First-principles data

sodium hydrogen fluoride [R-3m, rhombohedral]
functional: DFT-PBEsol
shear modulus (Hill average): 10.70 GPa
Young's modulus (Hill average): 29.12 GPa
elastic constant C11: 45.00 GPa
elastic constant C12: 18.70 GPa
elastic constant C13: 28.51 GPa

YHg [Pm-3m, cubic]
functional: PET-OMAD-S (machine-learned potential)
shear modulus (Hill average): 26.66 GPa
Young's modulus (Hill average): 70.63 GPa
elastic constant C11: 90.44 GPa
elastic constant C12: 55.45 GPa
elastic constant C44: 35.36 GPa
Poisson's ratio (Hill average): 0.325

Al2Ir [P4/mmm, tetragonal]
functional: PET-OMAD-S (machine-learned potential)
shear modulus (Hill average): 75.86 GPa
Young's modulus (Hill average): 194.7 GPa
highest zone-centre vibration of the computed cell: 389.1 cm⁻¹
Poisson's ratio (Hill average): 0.283
longitudinal speed of sound in a polycrystal: 5.571 km/s
transverse speed of sound in a polycrystal: 3.064 km/s

ScInN2 [P3m1], +1.2% biaxial strain in the (0001) plane
functional: DFT-PBEsol
shear modulus (Hill average): 45.27 GPa
Young's modulus (Hill average): 121.5 GPa
elastic constant C11: 219.6 GPa
elastic constant C12: 120.1 GPa
elastic constant C13: 104.9 GPa

tetragonal barium molybdate(VI)
functional: DFT-PBEsol
shear modulus (Hill average): 25.20 GPa
Young's modulus (Hill average): 66.77 GPa
elastic constant C11: 97.40 GPa
elastic constant C12: 57.61 GPa
elastic constant C13: 45.37 GPa

CsRb2I3 [P-3m1]
functional: PET-OMAD-S (machine-learned potential)
shear modulus (Hill average): 7.61 GPa
Young's modulus (Hill average): 18.90 GPa
highest zone-centre vibration of the computed cell: 66.03 cm⁻¹
energy of mixing from CsI and RbI in the Pm-3m structure: 3.433 meV/atom
Poisson's ratio (Hill average): 0.242
longitudinal speed of sound in a polycrystal: 2.248 km/s

Ni3Sn2P2 [R-3m, rhombohedral]
functional: PET-MAD-S 1.6 (machine-learned potential)
shear modulus (Hill average): 35.53 GPa
Young's modulus (Hill average): 95.30 GPa
elastic constant C11: 135.7 GPa
elastic constant C12: 78.02 GPa
elastic constant C13: 75.66 GPa
elastic constant C33: 173.6 GPa

SrZnPF [P4/nmm]
functional: DFT-PBEsol
shear modulus (Hill average): 37.99 GPa
Young's modulus (Hill average): 95.54 GPa
elastic constant C11: 144.3 GPa
elastic constant C12: 27.22 GPa
elastic constant C13: 40.70 GPa

cubic perovskite cesium calcium tribromide
functional: DFT-PBEsol
shear modulus (Hill average): 11.94 GPa
Young's modulus (Hill average): 30.43 GPa
elastic constant C11: 50.31 GPa
elastic constant C12: 8.52 GPa
elastic constant C44: 8.07 GPa

zirconium titanate [I4_1/amd, tetragonal]
functional: DFT-PBEsol
shear modulus (Hill average): 54.92 GPa
Young's modulus (Hill average): 151.0 GPa
elastic constant C11: 333.8 GPa
elastic constant C12: 113.6 GPa
elastic constant C13: 135.8 GPa
observed: ZrTiO4 (alloy, Pbcn): Young's modulus 161 GPa (impulse excitation on ceramics of several porosities)

Ga2InAs2Sb [I-4m2, tetragonal]
functional: MACE-MPA-0 (machine-learned potential)
shear modulus (Hill average): 24.85 GPa
Young's modulus (Hill average): 64.17 GPa
elastic constant C11: 89.39 GPa
elastic constant C12: 20.39 GPa
elastic constant C13: 41.90 GPa
elastic constant C33: 74.18 GPa

Ga2AlP3 [I-4m2, tetragonal]
functional: PET-OMAD-S (machine-learned potential)
shear modulus (Hill average): 43.90 GPa
Young's modulus (Hill average): 111.3 GPa
elastic constant C11: 147.7 GPa
elastic constant C12: 31.74 GPa
elastic constant C13: 60.07 GPa
elastic constant C33: 119.5 GPa

CuZnSTe [R3m]
functional: PET-OMat-S (machine-learned potential)
shear modulus (Hill average): 11.95 GPa
Young's modulus (Hill average): 33.45 GPa
elastic constant C11: 72.67 GPa
elastic constant C12: 56.35 GPa
elastic constant C13: 37.23 GPa
elastic constant C33: 94.47 GPa

rock-salt potassium bromide
functional: DFT-PBE
shear modulus (Hill average): 7.50 GPa
Young's modulus (Hill average): 18.98 GPa
elastic constant C11: 30.34 GPa
elastic constant C12: 5.05 GPa
elastic constant C44: 5.21 GPa
observed: shear modulus 7.9 GPa (298 K, Hill average of single-crystal elastic constants, ultrasonic), Young's modulus 27 GPa, C11 34.5 GPa (293 K), C12 5.8 GPa (cubic, single crystal, 298 K), C44 5.05 GPa (single crystal, 293 K, ultrasonic)

YLu3Ni4Sb4 [P-43m, cubic]
functional: PET-OMAD-S (machine-learned potential)
shear modulus (Hill average): 54.90 GPa
Young's modulus (Hill average): 140.3 GPa
highest zone-centre vibration of the computed cell: 214.1 cm⁻¹
energy of mixing from LuNiSb and YNiSb in the F-43m structure: 2.658 meV/atom
Poisson's ratio (Hill average): 0.278
longitudinal speed of sound in a polycrystal: 4.400 km/s

rock-salt potassium fluoride, at 10 GPa
functional: DFT-PBE
shear modulus (Hill average): 22.42 GPa
Young's modulus (Hill average): 61.07 GPa
elastic constant C11: 161.9 GPa
elastic constant C12: 29.48 GPa
elastic constant C44: 8.60 GPa
observed: KF (Fm-3m) at ambient pressure: shear modulus 16.4 GPa (single crystal, Voigt-Reuss-Hill average of single-crystal constants), Young's modulus 41 GPa, C11 64.9 GPa (single crystal, 300 K); KF (NaCl structure, Fm-3m) at ambient pressure: C12 14.6 GPa (single crystal, 298 K, adiabatic, ultrasonic); KF (rock salt, Fm-3m) at ambient pressure: C44 12.8 GPa (single crystal)